When tetragonal LaVO4 (I41/amd) is calculated with WC (remark: doubtful: it includes the strain energy of another functional's geometry), the ΔHf is -3.08 eV/atom.
We ran LDA on Cs2KAl3Bi3H3 (R3, #146) and found that its cell volume per atom is 26.9 Å3/atom.
When SrAuO2 (C2/m, #12) is calculated with r2SCAN, the Voigt–Reuss–Hill shear modulus is 34.83 GPa, the polycrystalline Young's modulus (Hill) is 92.88 GPa, the Hill-averaged Poisson ratio is 0.333, the isotropic aggregate VP is 4.103 km/s and the polycrystalline transverse sound velocity is 2.052 km/s.
When RuPt (P4/mmm, #123) is calculated with BEEF-vdW, the cell volume per atom is 14.8 Å3/atom.
When orthorhombic CsPbBr3 (Pnma, #62) (+2.4% strain applied along the [100] axis) is calculated with LDA, the calculated band-gap energy is 2.71 eV.
We ran BEEF-vdW on ordered InAs0.4Sb0.6 (Imm2, #44) ((001)-plane biaxial strain: -4.5%) and found that its lowest zone-centre optic mode frequency (negative when imaginary) is 24.86 cm⁻¹.
When AlB2N3 (Imm2, #44) (under an applied pressure of 6 GPa) is calculated with MN15, the calculated min. direct gap is 6.500 eV.
When Na2SnGeCl6 (R3) (-1% uniaxial strain along [1-100]) is calculated with r2SCAN, the D_calc is 2.478 g/cm^3, the average distance from each atom to its closest neighbor is 2.530 Å, the shortest Sn–neighbor distance in the first coordination shell is 2.568 Å, the d_max from Sn to its first coordination shell is 2.570 Å and the mean strain normal to the load axis is 0.366 %.
We ran PET-OMat-S (machine-learned potential) on VCr3B2 (Fmm2) and found that its cell volume per atom is 9.7 Å3/atom.
When Na3AgLi2Sb2 (P3m1) is calculated with HSE06, the cell volume per atom is 23.9 Å3/atom.
We ran rVV10 on MgInCu (P4/nmm) (remark: doubtful: it includes the strain energy of another functional's geometry) and found that its ΔHf is -0.03 eV/atom.
As measured, unstrained CdGa2Se4 (I-4) has a band gap of 2.43 eV. We ran HSE06 on CdGa2Se4 (P-42m, #111) (constrained to the CdGa2S4 lattice) and found that its calculated band-gap energy is 2.35 eV.
In the lab, Mn2GeS4 (orthorhombic, Pnma) shows an ordered moment of 4.7 μB (for Mn, 4.2 K). When Mn2GeS4 (I-42m, #121) is calculated with PBEsol, the largest atomic spin magnetic moment is 3.726 μB.
When RbAg3Te2 (P-3m1, #164) is calculated with r2SCAN, the calculated min. direct gap is 2.252 eV.
When PdRh2 (I4/mmm, #139) is calculated with PBEsol, the C13 is 201.1 GPa, the C33 is 358.7 GPa, the C44 is 148.8 GPa, the direction-averaged Drude plasma frequency is 7.353 eV, the in-plane Drude plasma frequency is 7.487 eV and the c-axis Drude plasma frequency is 7.078 eV.
We ran r2SCAN on ordered Mg0.5Cd0.5SiAs2 (I-4, #82) (+1.2% strain applied along the [110] axis) and found that its lattice parameter c is 10.74 Å, its D_calc is 4.306 g/cm^3, its average distance from each atom to its closest neighbor is 2.430 Å, its shortest Mg–neighbor distance in the first coordination shell is 2.612 Å, its d_max from Mg to its first coordination shell is 2.622 Å and its mean strain normal to the load axis is -0.396 %.
When ordered PtI0.5Br1.5 (P1, #1) ((001)-plane biaxial strain: -3%) is calculated with PBEsol (remark: doubtful), the static relative permittivity is 9.7.
We ran SevenNet-l3i5 (machine-learned potential) on ScTaIr2 (Pm) and found that its cell volume per atom is 16.5 Å3/atom.
When LiLaTe2 (R-3m, #166) is calculated with LDA (VWN), the directional harmonic mean hole mass ⟨1/mh*⟩⁻¹ is 0.691 m0.
When SiGeS2Se2 (Imma) is calculated with rev-vdW-DF2 (remark: doubtful: it includes the strain energy of another functional's geometry), the mixing energy relative to SiSSe and GeSSe in the Cmmm structure is 0.570 meV/atom.
When ordered Hf0.5Ti0.5O2 (P2/c, #13) is calculated with PBEsol, the cell volume per atom is 12.6 Å3/atom.
We ran Stillinger-Weber (force field) on Hg8S6SeTe (R3m) and found that its C44 is 19.31 GPa, its Hill-averaged Poisson ratio is 0.349, its isotropic aggregate VP is 3.377 km/s, its polycrystalline transverse sound velocity is 1.626 km/s and its θD from the mean sound velocity is 182.8 K.
When ordered Ga0.4Al0.6P0.6As0.4 (Imm2, #44) (under an applied pressure of 1 GPa) is calculated with LDA, the calculated band-gap energy is 1.33 eV.
When RhInO4 (P21/c) is calculated with r2SCAN, the cell volume per atom is 11.6 Å3/atom.
When ScTi5 (P-62m, #189) (constrained to the ScHf5 lattice) is calculated with PBEsol, the DOS within ~0.2 eV of EF is 1.547 states/eV per atom, the direction-averaged Drude plasma frequency is 2.371 eV, the in-plane Drude plasma frequency is 2.560 eV, the c-axis Drude plasma frequency is 1.939 eV, the ρ0λ averaged over transport directions is 15.85 10⁻¹⁶ Ω m² and the ρλ perpendicular to the c-axis is 14.35 10⁻¹⁶ Ω m².
We ran PBEsol on TaPdAl (I4mm, #107) and found that its electron-phonon resistivity at 300 K is 14.7 μΩ-cm.
We ran PBEsol on Hg2Mg4SeTe5 (P3m1, #156) (-0.8% strain applied along the [11-20] axis) and found that its lowest zone-centre optic mode frequency (negative when imaginary) is 15.02 cm⁻¹.
When NbNiCo4 (F-43m) is calculated with r2SCAN, the D_calc is 8.938 g/cm^3, the average distance from each atom to its closest neighbor is 2.468 Å, the unit-cell parameter a is 6.603 Å and the mean bond length between the Ni site and its 16 nearest neighbours is 2.768 Å.
We ran TPSSh on ordered Ba0.5Ca0.5Se (P4/mmm, #123) and found that its calculated band-gap energy is 2.69 eV.
We ran r²SCAN+rVV10 on ZrRuBr6 (P31m, #157) and found that its ΔHf is -1.36 eV/atom.
When Ba2LaNbO6 (R-3, #148) is calculated with vdW-DF, the calculated min. direct gap is 3.079 eV.
We ran SevenNet-l3i5 (machine-learned potential) on RuPd2NiGe2 (P-4m2) and found that its ΔHf is -0.35 eV/atom.